DFT results

We ran r²SCAN on hafnium(IV) sulfate in Pnma and found that its electronic permittivity is 3.15, its ionic permittivity is 6.85, its refractive index is 1.78, its birefringence is 0.042, its reflectance below the gap is 0.078 and its electronic polarisability is 12.7 Å³ per formula unit.
We ran r²SCAN on BaWTeO5F2 in P21/c and found that its electronic permittivity is 3.61, its ionic permittivity is 13.4, its refractive index is 1.90, its birefringence is 0.273, its reflectance below the gap is 0.096 and its electronic polarisability is 17.0 Å³ per formula unit.
When MnB4O7 in Cmcm is calculated with HSE06, the electronic permittivity is 3.08, the refractive index is 1.75, the birefringence is 0.033, the reflectance below the gap is 0.075 and the electronic polarisability is 9.17 Å³ per formula unit.
When 3R-silver aluminate is calculated with HSE06, the electronic permittivity is 4.89, the refractive index is 2.21, the birefringence is 0.090, the reflectance below the gap is 0.142 and the electronic polarisability is 5.93 Å³ per formula unit.
We ran HSE06 on potassium iodide in Fm-3m and found that its electronic permittivity is 2.76, its refractive index is 1.66, its birefringence is 0.000, its reflectance below the gap is 0.062 and its electronic polarisability is 7.58 Å³ per formula unit. Experiment gives it an electronic permittivity of 2.7 and a refractive index of 1.667 (cubic, at 589 nm).
When CaFeSbO₅ in C2/c is calculated with HSE06, the electronic permittivity is 3.70, the refractive index is 1.92, the birefringence is 0.105, the reflectance below the gap is 0.100 and the electronic polarisability is 11.8 Å³ per formula unit.
When BiAs₂S₄ in P1 is calculated with r²SCAN and r²SCAN+rVV10, the electronic permittivity is 9.54, the ionic permittivity is 16.9, the refractive index is 3.09, the birefringence is 0.394, the reflectance below the gap is 0.261 and the electronic polarisability is 30.5 Å³ per formula unit.
When calcium hafnate in Cmcm is calculated with HSE06, the electronic permittivity is 3.85, the refractive index is 1.96, the birefringence is 0.015, the reflectance below the gap is 0.106 and the electronic polarisability is 7.49 Å³ per formula unit.
We ran HSE06 on spinel CuAl₅S₈ and found that its electronic permittivity is 5.87, its refractive index is 2.42, its birefringence is 0.000, its reflectance below the gap is 0.173 and its electronic polarisability is 36.5 Å³ per formula unit.
When V₄O₃F₉ in C2 is calculated with HSE06, the electronic permittivity is 3.82, the refractive index is 1.95, the birefringence is 0.479, the reflectance below the gap is 0.104 and the electronic polarisability is 23.0 Å³ per formula unit.
We ran r²SCAN and HSE06 on CaCuF₆ in P-1 and found that its electronic permittivity is 3.25, its ionic permittivity is 5.29, its refractive index is 1.80, its birefringence is 0.249, its reflectance below the gap is 0.082 and its electronic polarisability is 10.3 Å³ per formula unit.
When matlockite (lead chlorofluoride) is calculated with r²SCAN, the electronic permittivity is 4.28, the ionic permittivity is 40.5, the refractive index is 2.07, the birefringence is 0.126, the reflectance below the gap is 0.121 and the electronic polarisability is 7.64 Å³ per formula unit. In experiments on PbClF (P4/nmm), the refractive index is 2.15 (single crystal, at 420 nm).
When potassium tellurite in P-3 is calculated with r²SCAN, the electronic permittivity is 2.71, the ionic permittivity is 3.89, the refractive index is 1.65, the birefringence is 0.057, the reflectance below the gap is 0.060 and the electronic polarisability is 10.5 Å³ per formula unit.
When LaF3 in P-3c1 is calculated with HSE06, the electronic permittivity is 2.63, the refractive index is 1.62, the birefringence is 0.005, the reflectance below the gap is 0.056 and the electronic polarisability is 4.60 Å³ per formula unit. When it is measured, the refractive index is 1.601 (single crystal, at 632.8 nm, 300 K).
We ran r²SCAN on Bi₂OF₄ in C2/c and found that its electronic permittivity is 3.80, its ionic permittivity is 24.1, its refractive index is 1.95, its birefringence is 0.065, its reflectance below the gap is 0.104 and its electronic polarisability is 11.3 Å³ per formula unit.
We ran r²SCAN on barium metaniobate in P-31m (remark: has imaginary modes) and found that its electronic permittivity is 4.04, its refractive index is 2.01, its birefringence is 0.321, its reflectance below the gap is 0.113, its electronic polarisability is 16.9 Å³ per formula unit and its highest polar longitudinal frequency is 722 cm-1.